r²SCAN gives LiZn intermetallic (Fd-3m) a near-Fermi-level density of states (DOS, window half-width ≈ 0.2 eV) of 0.291 states/eV per atom, an average band velocity magnitude at EF of 10.67 10⁵ m/s, a shear modulus (VRH average) of 30.15 GPa, a Young's modulus (Voigt–Reuss–Hill average) of 74.26 GPa, an elastic stiffness constant C11 of 64.28 GPa and an elastic stiffness constant C12 of 36.96 GPa. GGA-PBEsol predicts that zirconium niobium nitride (ZrNbN2) (P-6m2) (biaxially strained by +1% in the (0001) plane, cell otherwise fixed) has a near-Fermi-level density of states (DOS, window half-width ≈ 0.2 eV) of 0.407 states/eV per atom, an average band velocity magnitude at EF of 4.192 10⁵ m/s, an elastic strain energy of 4.736 meV/atom and a direction-averaged in-plane stress σip (positive for tension) of 6.872 GPa. r²SCAN gives InAlSb2 (Cm) (on the lattice of InGaSb2) a near-Fermi-level density of states (DOS, window half-width ≈ 0.2 eV) of 0.409 states/eV per atom. In the lab, Fe2Sr2OS2F2 (I4/mmm) shows an ordered moment of 3.3 μB (for Fe, 12 K, neutron powder diffraction). vdW-DF-C09 predicts that Fe2Sr2OS2F2 (I4/mmm) has a near-Fermi-level density of states (DOS, window half-width ≈ 0.2 eV) of 0.550 states/eV per atom, a near-EF spin polarization of -32.76 % and a maximum local spin moment of 3.168 μ_B. GGA-PBE gives tantalum niobium molybdenum phosphide (TaNbMo2P4) (P3m1) a near-Fermi-level density of states (DOS, window half-width ≈ 0.2 eV) of 0.457 states/eV per atom. GGA-PBE predicts that hafnium niobium nitride (HfNb2N3) (P-3m1) has a near-Fermi-level density of states (DOS, window half-width ≈ 0.2 eV) of 0.452 states/eV per atom. GGA-PBEsol predicts that Mn2HgSi (Pmmm) (on the lattice of Mn2HgGe) has a near-Fermi-level density of states (DOS, window half-width ≈ 0.2 eV) of 0.842 states/eV per atom, an average band velocity magnitude at EF of 2.693 10⁵ m/s, a near-EF spin polarization of -22.20 % and a maximum local spin moment of 2.796 μ_B. GGA-PBEsol gives NaSb (P4/mmm) a near-Fermi-level density of states (DOS, window half-width ≈ 0.2 eV) of 0.303 states/eV per atom and an average band velocity magnitude at EF of 11.76 10⁵ m/s. GGA-PBE predicts that Ca2WReO6 (Fm-3m) has a near-Fermi-level density of states (DOS, window half-width ≈ 0.2 eV) of 0.296 states/eV per atom. GGA-PBE gives Ni2Co3Ge2Si3 (Cmmm) a near-Fermi-level density of states (DOS, window half-width ≈ 0.2 eV) of 0.597 states/eV per atom, a near-EF spin polarization of -15.86 % and a maximum local spin moment of 0.466 μ_B. RPBE gives ordered Ta0.5Nb0.5P (Imm2) a near-Fermi-level density of states (DOS, window half-width ≈ 0.2 eV) of 0.188 states/eV per atom and an average band velocity magnitude at EF of 3.535 10⁵ m/s. GGA-PBE predicts that Ni3IrGe2Si2 (Pm) (+2% (001) biaxial strain) has a near-Fermi-level density of states (DOS, window half-width ≈ 0.2 eV) of 0.310 states/eV per atom, an elastic strain energy of 7.923 meV/atom and a direction-averaged in-plane stress σip (positive for tension) of 4.564 GPa.